Calculations on GeSi4C4Sn in P3m1, trigonal ((11-20) biaxial strain, ε = -1.6%) with SevenNet-0 (machine-learned potential) yield a volume of 13.2 Å³/atom. Calculations on Cs3ZnBr5 in I4/mcm, tetragonal with DFT-PBEsol yield a volume of 37.9 Å³/atom. Calculations on Ga2Al2SnO8 in C2/m, monoclinic ((001) biaxial strain, ε = +1%) with DFT-PBEsol yield a volume of 11.2 Å³/atom. With DFT-PBE, we obtain for Zr3Zn in Pmm2, orthorhombic a volume of 21.1 Å³/atom. Calculations on CuAu-I-type PtMn with DFT (r2SCAN) (remark: not the ground state) yield a volume of 15.0 Å³/atom. When PtMn (P4/mmm) is measured, the volume is 14.66 Å³/atom (diffraction). With DFT-PBE, we obtain for ordered In0.25Ga0.75Sb in P3m1, trigonal a volume of 31.9 Å³/atom. Calculations on AuHgH3 in Pm-3m, cubic with DFT (r2SCAN) yield a volume of 11.6 Å³/atom. With PET-OMAD-S+D3(BJ) (machine-learned potential), we obtain for YSc4N5 in Immm, orthorhombic ((001) biaxial strain, ε = -0.8%) a volume of 11.4 Å³/atom. Calculations on 1T-PtTe2 with vdW-DF-cx yield a volume of 25.2 Å³/atom. In the lab, it shows a volume of 24.43 Å³/atom (diffraction). Calculations on orthorhombic tridymite (SiO2) in C2221, orthorhombic (uniaxial strain ε = -1.5% along [010]) with Vashishta (force field) yield a volume of 14.3 Å³/atom. In experiments on unstrained SiO2 (C2221), the volume is 15.08 Å³/atom (diffraction). With DFT-PBEsol, we obtain for PbMg5S3Se3 in Cm, monoclinic a volume of 25.8 Å³/atom. With SevenNet-0 (machine-learned potential), we obtain for NaMnP in P4/nmm, tetragonal ((100) biaxial strain, ε = -0.5%) a volume of 16.9 Å³/atom. With MACE-MPA-0 (machine-learned potential), we obtain for AlLuTa2O8 in P2, monoclinic a volume of 11.6 Å³/atom. Calculations on HfGeO4 in P-421m, tetragonal with DFT (r2SCAN) yield a volume of 10.9 Å³/atom. As measured, HfGeO4 (I41/a) has a volume of 10.34 Å³/atom (diffraction). With DFT-PBEsol, we obtain for WFe2Al in Fm-3m (remark: not the ground state) a volume of 12.1 Å³/atom. Calculations on CdZnNb2S7 in C2 (+1.5% biaxial strain in the (001) plane) with PET-OMat-S+D3(BJ) (machine-learned potential) yield a volume of 23.8 Å³/atom. With GFN1-xTB (tight binding), we obtain for ordered Al0.75In0.25P in Amm2, orthorhombic a volume of 22.7 Å³/atom. Calculations on Sb2RhCoO6 in P4mm, tetragonal with rev-vdW-DF2 yield a volume of 11.8 Å³/atom. With DFT-PBE, we obtain for Bi2MnFeO6 in P4/mmm, tetragonal a volume of 11.6 Å³/atom. With PET-MAD-S 1.6 (machine-learned potential), we obtain for CsCl-type RuSi a volume of 12.4 Å³/atom. Calculations on PbMnAs2 in R3m, rhombohedral (external pressure of 4 GPa) with PET-OMat-S (machine-learned potential) yield a volume of 23.0 Å³/atom. With SevenNet-l3i5 (machine-learned potential), we obtain for BaMn4O8 in R-3m, rhombohedral a volume of 15.4 Å³/atom. Calculations on LiBaGaF6 in P312, trigonal with DFT-PBE yield a volume of 15.3 Å³/atom. With rev-vdW-DF2, we obtain for GeSiCSn in Pmm2 (at 12 GPa) a volume of 16.7 Å³/atom.